crystal & symmetry & case & measured & method & remark & result \\
\hline
alpha-silicon nitride & - & nitrogen-site carbon (CN) (site 4 of 4), 1-in-16 replacement & - & DFT-PBEsol & doubtful & total magnetization of the cell 1 μ_B \\
NbMoS4 & - & sulfur-site arsenic (AsS) (next to 2 Mo and 1 Nb) in a sheet, doped with 12.5% arsenic & - & r2SCAN+rVV10 & - & work function 6.1 eV \\
(11-20)-oriented NiAs-type platinum monobismuthide surface & - & slab thickness = 8.7 Å & - & DFT-PBE & - & DOS within ~0.2 eV of E_F 0.515 states/eV per atom \\
rhombohedral As3P & R-3m, rhombohedral & - & - & PBE+D3(BJ) & - & atomic volume 20 Å³/atom \\
NbV5Ga2 & P-4m2 & - & - & SevenNet-0 (machine-learned potential) & - & bulk modulus 176 GPa \\
tetragonal diiron arsenide & P4/nmm, tetragonal & iron-site platinum (PtFe) (12-fold site), 1-in-16 replacement & - & DFT-r2SCAN & - & DOS within ~0.4 eV of E_F 0.565 states/eV per atom; spin polarisation in the vicinity of the Fermi level -32.51 %; total magnetization of the cell 41.93 μ_B; max. atomic spin moment m_s 2.999 μ_B \\
orthorhombic In2Ga2PSb3 & Pmm2, orthorhombic & - & - & DFT-PBE & - & DOS within ~0.4 eV of E_F 0.069 states/eV per atom \\
tetragonal RbTlO & P4/nmm, tetragonal & - & - & HSE06@PBE & - & calculated band gap 1.1 eV \\
(001)-oriented orthorhombic PdNi surface & Pmmn, orthorhombic & slab thickness = 16.2 Å & - & DFT-PBE & - & mean NN distance 2.540 Å; distance between the top and bottom atomic planes of the slab 14.63 Å; closest atom–atom distance 2.508 Å \\
CoC2N2S2 & C2/m & sheet, 3 layers & - & r2SCANh & doubtful & E_vac − E_CBM 4.4 eV \\
ε-molybdenum trioxide & - & - & MoO3 (orthorhombic layered, Pnma): band gap 3.0 eV & DFT-r2SCAN & - & calculated widest gap in the density of states around E_F 2.330 eV; calculated E_LUMO − E_HOMO 2.330 eV \\
(001)-oriented clinopyroxene magnesium metagermanate surface & - & slab thickness = 10.2 Å & - & DFT-HSE06 & - & E_vac − E_CBM 3.3 eV \\
(100)-oriented orthorhombic CoNi2Si6 surface & Immm, orthorhombic & slab thickness = 3.8 Å & - & DFT (LDA) & - & work function 4.8 eV \\
tetragonal NiPtMn2 & I4/mmm, tetragonal & - & - & DFT-PBE & not the ground state & DOS within ~0.4 eV of E_F 0.595 states/eV per atom; spin polarisation in the vicinity of the Fermi level -19.18 %; G_H 53.92 GPa; E_Hill 144.6 GPa; maximum phonon frequency at Γ (simulation cell) 240.0 cm^-1; max. atomic spin moment m_s 3.708 μ_B \\
(010)-oriented orthorhombic gallium niobate surface & Cmmm, orthorhombic & slab thickness = 6.7 Å & - & DFT-PBEsol & - & calculated band gap 2.9 eV \\
(11-20)-oriented rhombohedral Li2NbBiO6 surface & R-3, rhombohedral & slab thickness = 7.9 Å & - & DFT-PBE & - & mean NN distance 1.950 Å; distance between the top and bottom atomic planes of the slab 7.243 Å; closest atom–atom distance 1.775 Å \\
(110)-oriented cubic TiTaRe2 surface & Fm-3m, cubic & slab thickness = 4.5 Å & - & DFT-PBE & - & surface energy 2.9 J m⁻² \\
orthorhombic In2AlP2Sb & Imm2, orthorhombic & - & - & MACE-MPA-0 (machine-learned potential) & - & G_H 26.94 GPa; E_Hill 70.63 GPa \\
(10-10)-oriented 6H-zinc sulfide surface & P63mc, hexagonal & slab thickness = 4.4 Å & bulk ZnS (6H, P63mc): band gap 3.84 eV & HSE06@PBE & - & calculated minimum direct energy gap 1.826 eV \\
CuAl2-type diiron boride & - & - & saturation moment per atom 1.27 μB (0 K, absolute saturation) & DFT-PBEsol & - & net spin moment 1.2 μB per atom \\
rhombohedral GeSb2SeTe3 & R3m, rhombohedral & isolated sheet, 1-layer & - & DFT (LDA) & - & calculated minimum direct energy gap 0.451 eV \\
hexagonal WTiS2Te2 & P-6m2, hexagonal & tellurium-site antimony (SbTe), 1-in-8 replacement & - & PBE+D3(BJ) & - & DOS within ~0.4 eV of E_F 0.450 states/eV per atom; spin polarisation in the vicinity of the Fermi level 3.92 %; total magnetization of the cell 0.848 μ_B; max. atomic spin moment m_s 0.127 μ_B \\
HfTaTiVSi8 & Cm & - & - & RPBE & - & DOS within ~0.4 eV of E_F 0.448 states/eV per atom \\
(100)-oriented monoclinic Sc2In2AlN5 surface & C2/m, monoclinic & slab thickness = 13.7 Å & - & MACE-MPA-0 (machine-learned potential) & - & surface energy 1.8 J m⁻² \\
andalusite (Al2SiO5) & - & aluminum-site gallium (GaAl) (6-fold site), 1-in-8 replacement & - & MACE-MPA-0 (machine-learned potential) & - & ΔE_sub 3.0 eV \\
(001)-oriented MnP-type platinum monogermanide surface & - & slab thickness = 6.0 Å & - & DFT (LDA) & - & work function 4.9 eV \\
SiGe3 & P-4m2 & - & - & Tersoff (force field) & - & bulk modulus 81 GPa \\
(010)-oriented monoclinic InGa4P3As2 surface & Cm, monoclinic & slab thickness = 5.9 Å & - & DFT-PBEsol & - & E_vac − E_CBM 4.9 eV \\
trigonal Mo2SSe3 & P3m1, trigonal & selenium-site iodine (ISe) (site 1 of 3), 1-in-12 replacement & - & DFT-PBE & doubtful: it includes the strain energy of another functional's geometry & ΔE_sub 1.7 eV \\
MgLu & P-6m2 & (11-20) surface, 8.2 Å film & - & DFT-PBEsol & - & work function 3.3 eV \\
trigonal AlBN2 & P3m1, trigonal & neutral boron-on-aluminum antisite defect (BAl) (site 2 of 2), 32-atom supercell, -2% in-plane biaxial strain, (0001)-oriented in the ordered crystal's frame, pure-element reservoirs & - & DFT-PBE & doubtful: it includes the strain energy of another functional's geometry & defect formation enthalpy ΔH_f -0.4 eV \\
(010)-oriented orthorhombic Ga3P2As surface & Imm2, orthorhombic & slab thickness = 17.5 Å & - & DFT-PBEsol & - & ionization potential 5.1 eV \\